Crystal & Symmetry & Theory & Volume [Å³ per atom] & measured \\
\hline
ScPdSn & F$\bar{4}$3m & r²SCAN & 22 & - \\
Sr$_4$Ta$_6$O$_{19}$ & I23 & r²SCAN+rVV10 & 14 & - \\
wadeite-type Rb$_2$TiSi$_3$O$_9$ & - & HSE06 & 14 & volume = 13.65 Å³/atom (diffraction) \\
BaSr$_7$Zn$_8$O$_{16}$ & Pm & HSEsol & 14 & - \\